Calculated properties

compound	symmetry	system	method	remark	result	expt.
Mg3Pt2In2	R-3m	-	DFT (PBEsol)	without LO-TO splitting	maximum zone-center phonon frequency (no LO-TO splitting) 303 cm^-1	-
Hf3SnS5Te3	P3m1	-	HSEsol	-	theoretical band gap Eg 0.0 eV	-
HfTiP	P-62m	-0.5% axial strain in the [11-20] direction	DFT (r2SCAN)	-	density of states within about 0.2 eV of the Fermi energy 0.828 states/eV per atom; ΔE vs. the undeformed cell 0.285 meV/atom; stress along the uniaxial loading direction (positive for tension) -1.206 GPa	-
half-Heusler ErNiSb	F-43m	-1% biaxial strain in the (110) plane	MACE-MPA-0 (machine-learned potential)	-	atomic volume 21 Å^3/atom	unstrained ErNiSb (F-43m): volume = 20.55 Å³/atom (diffraction)
rhombohedral perovskite KNbO3	-	under biaxial strain of -4.5% in the (11-20) plane, other dimensions fixed	DD-RSH-CAM	-	theoretical band gap Eg 4.3 eV	-
Ti4ReCo	Cmmm	-	SCAN+rVV10	doubtful: it includes the strain energy of another functional's geometry	ΔEf -0.3 eV/atom	-
Cs2AuBi	Cmcm	biaxial ε∥ = +1.5%, (001) plane	PET-OMat-S (machine-learned potential)	-	atomic volume 47 Å^3/atom	-
U2Fe2Sn	P4/mbm	-	DFT (PBEsol)	-	ΔEf -0.2 eV/atom	-
Ni3Au4	I4/mmm	-	EAM (force field)	-	atomic volume 14 Å^3/atom	-
SnGe11	C222	-	GFN1-xTB (tight binding)	-	theoretical band gap Eg 0.0 eV	-
Pb3Mg3SSe5	P3m1	under +1.5% shear between [0001] and [1-100]	hybrid DFT (HSE06)	-	theoretical band gap Eg 1.0 eV	-
ScAgSe2	P-3m1	under biaxial strain of +2.25% in the (10-10) plane, other dimensions fixed	hybrid DFT (HSE06)	doubtful	conduction-band effective mass 0.68 m_e	-
NbCr3C4	Pm-3m	biaxial ε∥ = -1%, (001) plane	DFT (PBEsol)	-	density 6.863 g/cm3; mean nearest-neighbor separation 2.071 Å; distance from chromium to the closest atom in its first coordination shell 2.071 Å; maximum first-shell bond length around chromium 2.095 Å; εzz (z normal to the (001) plane) 0.164 %	-
Pt2RhCoAl4	Cmmm	-	WC	-	theoretical band gap Eg 0.0 eV	-
GeTiO3	Pm-3m	-	DFT (r2SCAN)	-	atomic volume 11 Å^3/atom	-
CBr4	Cmc21	-	PBE0	-	theoretical smallest direct gap 5.190 eV	-
In3GaAl2Sb6	Pmm2	-	PET-MAD-S 1.6 (machine-learned potential)	-	atomic volume 32 Å^3/atom	-
Ge3PbC4	Pm	-	hybrid DFT (HSE06)	-	theoretical band gap Eg 0.0 eV	-
ZnGaNO	Pca21	+3% axial strain in the [100] direction	hybrid DFT (HSE06)	-	theoretical band gap Eg 2.6 eV	-
HfZr2PtAu2Al3	Amm2	-3% biaxial strain in the (001) plane	DFT (PBEsol)	-	reflectance at 589 nm 51.65 %; n(589 nm) 3.322; k (589 nm) 2.967; n(193 nm) 1.726; k (193 nm) 2.147	-
NiCoSi4	R-3m	-	MACE-MPA-0 (machine-learned potential)	-	ΔEf -0.4 eV/atom	-
Zr6AlSnC2	Fm-3m	-	MACE-MPA-0 (machine-learned potential)	-	Voigt–Reuss–Hill shear modulus 65.34 GPa; polycrystalline Young's modulus (Hill) 167.9 GPa; elastic tensor component C11 213.0 GPa; elastic tensor component C12 88.48 GPa; elastic tensor component C44 67.49 GPa; VRH Poisson's ratio 0.285	-
Mg3Pd4Al	I4/mmm	-	PET-MAD-S 1.6 (machine-learned potential)	-	atomic volume 15 Å^3/atom	-
C13H16Ru	P212121	at 8 GPa	HLE17	doubtful	harmonic average of the effective mass of holes over crystal directions 5.685 m_e	-
HfSnPt2S8	C2/m	-	hybrid DFT (HSE06)	doubtful: it includes the strain energy of another functional's geometry	E − E(C2/m order, 67% unlike pairs) 2.748 meV/atom	-
MgAg2Mn2O6	R-3	-	hybrid DFT (HSE06)	-	largest atomic spin magnetic moment 3.022 μB	-
Lu2OS2	P21/c	at 7.5 GPa	DFT (r2SCAN)	-	harmonic average of the effective mass of holes over crystal directions 0.715 m_e	-
C5FeO5	C2/c	-	HSE06+D3	-	theoretical band gap Eg 4.9 eV	-
Cd3MnTe4	R3m	-	DFT (r2SCAN)	-	total magnetic moment per atom 0.6 Bohr magnetons per atom	-
YGa12	Fm-3m	-	DFT (r2SCAN)	-	ΔEf 0.0 eV/atom	-
Ta4V6PbSi	P-3m1	-	DFT (PBEsol)	-	atomic volume 15 Å^3/atom	-
MnRu3	Pmmn	biaxial ε∥ = -1.2%, (001) plane	DFT (r2SCAN)	-	a 4.133 Å; b-axis lattice constant 5.256 Å; lattice parameter c 4.656 Å; density 11.76 g/cm3; mean nearest-neighbor separation 2.551 Å; distance from manganese to the closest atom in its first coordination shell 2.538 Å	-